DFT results

- K2NiF4-type dicalcium silicate (space group I4/mmm, tetragonal): r²SCAN volume 10.6 Å³ per atom; vs expt.: Ca2SiO4 (P21/c): volume = 12.32 Å³/atom (diffraction)
- anhydrite (CaSO4) (space group Cmcm): a fit to the RPA's screening (on r2SCAN's bands) inverse range of the screening 1.45 Å⁻¹
- KCu3S2 (space group C2/m): GGA-PBE formation energy -0.47 eV per atom
- Co₂MoGa (space group Fm3̄m, cubic): r²SCAN volume 12.6 Å³ per atom
- ScPd₄In₃ (space group P4/mmm, tetragonal), non-spin-polarized: GGA-PBE bulk modulus 117 GPa
- MgSiF6 (space group Fm-3m): G0W0 from r2SCAN computed excess of the least direct gap over the band gap by G0W0, before the exciton 0.00 eV
- PaTiSe₄ (space group P2/m, monoclinic): r2SCAN+rVV10 magnetic moment 0.17 μB per atom
- KVWCl₆ (space group P1, triclinic): r2SCAN+U+rVV10 volume 27.2 Å³ per atom